Calculated properties

* tetragonal LaTa$_2$Ru$_3$ in No. 123: PBEsol volume 17.5 Å³ per atom
* trigonal ordered Sr$_{0.5}$Ca$_{0.5}$LiP in No. 164: PBEsol elastic constant C13 28.19 GPa, elastic constant C33 70.76 GPa, elastic constant C44 43.04 GPa, Poisson's ratio (Hill average) 0.183, longitudinal speed of sound in a polycrystal 6.094 km/s, transverse speed of sound in a polycrystal 3.795 km/s
* rhombohedral CsClF$_6$ in No. 166: HSE06 calculated band gap 4.64 eV
* triclinic MgBe$_3$P$_2$N$_6$ in No. 1: PBEsol volume 8.5 Å³ per atom
* trigonal scandium oxysulfide in No. 164, ε$_{biax}$ = +1.5% in the (0001) plane: PBEsol on HSE06 bands with spin–orbit coupling electron mobility at 300 K (mean over directions) 56.99 cm²/(V s), electron mobility at 300 K (in the strained plane, on average) 62.35 cm²/(V s), electron mobility at 300 K (normal to the strained plane) 46.27 cm²/(V s), hole mobility at 300 K (mean over directions) 22.81 cm²/(V s), hole mobility at 300 K (in the strained plane, on average) 32.85 cm²/(V s), hole mobility at 300 K (normal to the strained plane) 2.737 cm²/(V s)
* CuAsS in P-3m1, -2.4% biaxial strain in the (10-10) plane: PBEsol+D3(BJ) density of states within about 0.2 eV of the Fermi level 0.244 states/eV per atom, energy relative to the unstrained cell 7.837 meV/atom, mean in-plane stress, positive in tension -2.861 GPa
* monoclinic magnesium tantalate in No. 12: N12 long-wavelength refractive index (mean over directions) 1.997; vs observed: MgTa2O6 (P42/mnm): refractive index 2.18 (along c, direct focusing in a polarizing microscope)
* chalcopyrite ZnGeSb$_2$, ε$_{biax}$ = +3% in the (001) plane: PET-OMAD-S (machine-learned potential) energy relative to the unstrained cell 10.92 meV/atom, mean in-plane stress, positive in tension 2.025 GPa
* rhombohedral ordered Mg$_{0.5}$Hg$_{0.5}$S$_{0.75}$Se$_{0.25}$ in No. 160: r²SCAN (remark: without LO-TO splitting) highest zone-center phonon 362 cm⁻¹
* cubic TaMoW$_2$ in No. 225: PBEsol mean Fermi velocity 7.877 10⁵ m/s, shear modulus (Hill average) 121.2 GPa, Young's modulus (Hill average) 318.4 GPa, elastic constant C11 470.1 GPa, elastic constant C12 190.8 GPa, elastic constant C44 110.3 GPa
* orthorhombic BaSrCuAs$_2$ in No. 36: PBEsol lowest optical phonon at the zone centre (negative if imaginary) 52.58 cm⁻¹
* AgInTe2O8 in C2/m: SevenNet-0 (machine-learned potential) shear modulus (Hill average) 12.85 GPa, Young's modulus (Hill average) 32.72 GPa, Poisson's ratio (Hill average) 0.273, longitudinal speed of sound in a polycrystal 2.899 km/s, transverse speed of sound in a polycrystal 1.619 km/s, elastic Debye temperature 208.3 K
* β-vanadium pentoxide in No. 11, ε$_{biax}$ = +1.2% in the (001) plane: HSE06+D3(BJ) calculated smallest direct gap 3.347 eV, energy relative to the unstrained cell 2.449 meV/atom, mean in-plane stress, positive in tension 2.864 GPa; vs observed: unstrained V2O5 (Pmmn): smallest direct gap 2.3 eV (powder, diffuse reflectance)
* monoclinic chlorine in No. 14, external pressure of 3 GPa: r2SCAN+D3(BJ) (remark: without LO-TO splitting) highest zone-center phonon 472 cm⁻¹; vs observed: Cl (Cmce) at ambient pressure: highest zone-centre phonon 540 cm⁻¹ (15 K, Raman spectroscopy)
* monoclinic ordered Mg$_{0.2}$Zn$_{0.8}$Se$_{0.8}$Te$_{0.2}$ in No. 8: LDA formation energy -0.71 eV per atom
* TlHF2 in R-3m, +1% uniaxial strain along [0001]: r²SCAN calculated band gap 4.09 eV
* orthorhombic SrAuZn$_3$ in No. 42: r²SCAN volume 20.6 Å³ per atom
* CsScCdCl6 in P312: LDA bulk modulus 20 GPa
* trigonal Ni$_2$Ga$_2$Al in No. 164, ε$_{biax}$ = -1% in the (0001) plane: HSE06 calculated band gap 0.00 eV
* rhombohedral BeCdZn$_2$S$_4$ in No. 160, ε$_{biax}$ = +3% in the (0001) plane: DSH calculated band gap 3.51 eV
* trigonal ZrNb$_3$Al$_2$C$_2$ in No. 156: r²SCAN density of states within about 0.2 eV of the Fermi level 0.373 states/eV per atom
* trigonal Ni$_2$AgSn$_2$ in No. 156: PBEsol bulk modulus 125 GPa
* orthorhombic TaMo$_5$ in No. 65, external pressure of 10 GPa: r2SCAN+D3(BJ)-ATM density of states within about 0.2 eV of the Fermi level 0.460 states/eV per atom
* Al2Te2ClBr in Cm: HSE06+D3 lowest optical phonon at the zone centre (negative if imaginary) 35.33 cm⁻¹